Calculated properties

Calculations on half-Heusler ScPdSb [F-43m] with DFT-PBEsol yield a lowest zone-center optical phonon frequency (negative if imaginary) of 173.1 cm⁻¹, an average lattice thermal conductivity at 300 K of 13.96 W/(m·K) and an isotopically pure lattice thermal conductivity κ_pure at 300 K, averaged over x, y and z of 14.34 W/(m·K).
With DFT-r2SCAN, we obtain for L10 PdZn [P4/mmm, #123] a ρph(300 K) in the ab plane of 5.010 uOhm cm, a phonon contribution to the c-axis resistivity at 300 K of 2.744 uOhm cm, a total EPC strength λ of 0.177 and an electronic mean free path at T = 300 K of 30.52 nm.
Calculations on YLuNi2Sb2 [P-4m2, #115] with PBE0 (remark: doubtful: it includes the strain energy of another functional's geometry) yield a ΔH_mix relative to LuNiSb (F-43m) and YNiSb (F-43m) of 1.613 meV/atom.
Calculations on Ruddlesden-Popper strontium orthotitanate ((001)-plane biaxial strain: -3%) with DFT-PBEsol yield an average volume per atom of 12.9 A^3/atom. As measured, unstrained Sr2TiO4 (I4/mmm) has a volume of 13.58 Å³/atom (diffraction).